First-principles data

Zr2AsP [R-3m] was studied in r2SCAN+rVV10, where its energy above the convex hull of competing phases equals 78 meV per atom and its density of states at the Fermi level equals 0.43 per eV per atom.
Within r2SCAN, cubic Rb₂GaAlF₆ [Fm-3m] is found to have a static relative permittivity of 14.3.
Pd5Ga3 [Pbam] was studied in PBEsol, at 300 K with vibrations, where its mean atomic volume at T = 300 K from the PBEsol functional with lattice vibrations equals 14.49 A^3/atom. As measured, Pd5Ga3 (Pbam) has a volume of 14.35 Å³/atom (diffraction).
Within r2SCAN+rVV10, tetragonal CsCuF₄ [I4/mcm] is found to have a theoretical smallest direct band-gap energy E_g,dir of 2.06 eV.
orthorhombic Ti₄RhPd [Cmmm] was studied in r2SCAN, where its ρ equals 7.12 g cm⁻³, its energy above the convex hull of competing phases equals 14 meV per atom, its cohesive energy E_c equals 5.26 eV/atom and its density of states at the Fermi level equals 0.64 per eV per atom.
Within HSE06, Cs2LaIO6 [Fm-3m] is found to have a net magnetization of 0.00 μ_B/atom.
Within r2SCAN, KCu4P2 [R-3m] is found to have a heat of formation of -0.26 eV/atom.
monoclinic Na₂Au₈InAl₇ [C2] was studied in r2SCAN, where its frequency of the lowest-lying optical mode equals 17 cm^-1, its highest zone-centre vibrational wavenumber excluding the longitudinal-optical (LO) shift equals 389 cm^-1 and its Na vibrational wavenumber (in phase with its own images) equals 79 cm^-1.
Within PBEsol, tetragonal Sc₄Se₄S [I4/m] (wavelength: 633, thickness: 200) is found to have a difference in reflectivity between polarization directions at a wavelength of 633 nm of 4 points.
tetragonal ThPd₂H [I4/mmm] was studied in r2SCAN+rVV10, where its heat of formation equals -0.72 eV/atom.
tetragonal BaRh₂P₂ [I4/mmm] was studied in r2SCAN, where its ρ equals 6.78 g cm⁻³, its cohesive energy E_c equals 5.04 eV/atom and its density of states at the Fermi level equals 0.648 per eV per atom.
orthorhombic YBiMoO₆ [Pca2₁] was studied in r2SCAN, where its minimum principal piezoelectric strain coefficient for a field along the polar axis equals 1.3 pC/N, its largest squared coupling factor of the thickness-shear mode equals 15.5 %, its maximum effective transverse piezoelectric coefficient e31,f equals 0.95 C/m2 and its maximum piezoelectric energy-harvesting FOM (e31,f)²/(ε_0ε_r) equals 3.9 GPa.
Within HSE06, rhombohedral RbLaS₂ [R-3m] is found to have a theoretical band-gap energy of 3.47 eV. Measurements on RbLaS2 (R-3m) find a band gap of 3.84 eV (doped, band edge in photoluminescence excitation).
Within r2SCAN, NaSbBr2F2 [P-1] (gap: HSE06, wavelength: 589, thickness: 500) is found to have a theoretical E_P at the smallest direct gap of 0.00 eV.
monoclinic LuZrO₃F [P2₁] was studied in r2SCAN, where its net magnetization equals 0.00 μ_B/atom.
rhombohedral Au₂SnSb₃ [R-3] was studied in r2SCAN+rVV10, from the optical spectrum, where its intraband plasma frequency equals 4.10 eV.
Within r2SCAN, orthorhombic LaAlSn₂ [Cmcm] is found to have a ρ of 6.41 g cm⁻³, an energy above the convex hull of competing phases of 81 meV per atom, a cohesive energy E_c of 3.98 eV/atom and a density of states at the Fermi level of 0.54 per eV per atom.
Within r2SCAN, Ti2SiSb [P63/mmc] is found to have a volume per atom of 18.8 A^3/atom.
Within PBEsol, rhombohedral Li₂IrPd [R-3m] is found to have an electrical resistivity at 300 K of 5.9 micro-ohm cm.
triclinic LiCa₄B₃O₉ [P1] was studied in a learned potential, harmonic, on a structure that the potential relaxed and DFT didn't, where its wavenumber of the lowest-lying q = 0 optical phonon computed with an ML potential (negative for an unstable mode) equals 109 cm^-1, its highest Γ-point phonon frequency without LO-TO splitting (machine-learning potential) equals 1322 cm^-1, its lowest cell-doubling zone-boundary phonon frequency (MLIP, imaginary modes shown as negative) equals 58 cm^-1, its largest imaginary phonon frequency from a machine-learning potential (given as negative, 0 if none) equals 0 cm^-1, its upper limit of the phonon spectrum predicted by an ML potential equals 1415 cm^-1 and its average phonon frequency from a machine-learning interatomic potential equals 483 cm^-1.
cubic CaScTcH₆ [F-43m] was studied in PBEsol, quasi-harmonic to first order, where its PBEsol coefficient of linear thermal expansion (CLTE) at 300 K, averaged over the three axes equals 24.8 ppm/°C and its PBEsol Grüneisen parameter γ at 300 K equals 2.37.
cubic AlPO₄ [I-43d] was studied in r2SCAN, of the electrons alone, at long wavelengths, where its refractive index anisotropy (Δn) equals 0.000 and its refractive index n equals 1.462. Measurements on AlPO4 (berlinite, hexagonal, P3121) find a refractive index of 1.529 (at 589 nm).
cubic LaRhBi [F-43m] was studied in r2SCAN+rVV10, where its heat of formation equals -0.81 eV/atom.
tetragonal Mg₂PdIn₂ [P4/mmm] was studied in r2SCAN+rVV10, where its ρ equals 6.34 g cm⁻³, its energy above the convex hull of competing phases equals 34 meV per atom, its cohesive energy E_c equals 3.03 eV/atom and its density of states at the Fermi level equals 0.29 per eV per atom.